Calculated properties

When RhNiZn2 [Fm-3m] is calculated with PBEsol, the density of states N(E) averaged over approximately EF ± 0.4 eV is 0.403 states/eV per atom.
We ran HSE06 on monoclinic Ge₂Si₅C [Cm] and found that its density of states N(E) averaged over approximately EF ± 0.4 eV is 0.022 states/eV per atom.
We ran PBEsol on orthorhombic CaLa₂AgAu₅ [Amm2] and found that its formation energy from the elements is -0.66 eV per atom.
When tetragonal LaCoGe₃ [I4mm] is calculated with r2SCAN, the lattice constant a is 4.342 Å, the lattice constant c is 9.846 Å, the calculated density is 7.436 g/cc, the average nearest-neighbor distance is 2.488 Å and the shortest nearest-neighbor distance is 2.294 Å. Experiment gives it a = 4.35, c = 9.868 Å (diffraction).
We ran HSE06 on tetragonal V₇WMo₄Pd₄ [I4mm] and found that its V/N is 14.3 Å^3/atom.
We ran MACE-MPA-0 (machine-learned potential) on monoclinic MgAl₂GeO₆ [C2/c] and found that its isotropic shear modulus μ (Hill approximation) is 55.70 GPa, its modulus of elasticity (Hill average) is 140.8 GPa, its νH is 0.264, its longitudinal sound speed in the polycrystalline material is 7.016 km s⁻¹, its S-wave velocity of the polycrystalline material is 3.975 km s⁻¹ and its Debye temperature from elastic constants is 580.8 K.
When a neutral native Pt interstitial in hexagonal SrLaPt₂P₂ [P6₃/mmc] (48-atom cell, from the pure elements) is calculated with HSE06 (remark: doubtful: it includes the strain energy of another functional's geometry), the E_f is 0.80 eV.
When monoclinic Ga₆AlInSe₄S₄ [Cm] is calculated with rev-vdW-DF2, the reciprocal of the direction-averaged inverse hole effective mass is 0.319 m₀ and the mixing enthalpy with respect to P3m1 Ga₃AlSe₂S₂ and P3m1 Ga₃InSe₂S₂ is -6.419 meV atom⁻¹.
We ran HISS on a neutral native Eu interstitial in monoclinic EuTaO₄ [C2/c] (24-atom cell) and found that its total magnetization of the cell is 33 Bohr magnetons and its maximum atom-resolved spin moment is 6.679 Bohr magnetons.
We ran SCAN+rVV10 on trigonal CdGeTeO₆ [P312] and found that its calculated widest band gap in the vicinity of the Fermi level is 2.495 eV and its calculated electronic gap between occupied and empty levels is 2.495 eV.
We ran PET-OMat-S (machine-learned potential) on the (001) surface of CrPd2Au6 [C2/m] (12.1 Å film) (remark: not the ground state) and found that its surface energy γ is 1.05 J/m2.
We ran HSE06 on the (100) face of orthorhombic CaSnO₃ (8.5 Å film) and found that its E_vac − E_CBM is 4.08 eV.
We ran MACE-MPA-0 (machine-learned potential) on the (11-20) surface of Mg2NiO3 [P-3m1] (4.5 Å film) and found that its surface energy γ is 2.00 J/m2.
When V substituting for Zr in MgZrNb2O8 [P2] (1 in 4) is calculated with optPBE-vdW (remark: doubtful: it includes the strain energy of another functional's geometry), the ΔE_sub is 3.83 eV.
We ran TASK on monoclinic Sr₄SiGe₃F₄ [Pm] and found that its effective mass of electrons is 0.29 m₀.
When tetragonal MgCdTa₂Cu₈ [P4̄m2] is calculated with r2SCAN, the V/N is 13.6 Å^3/atom.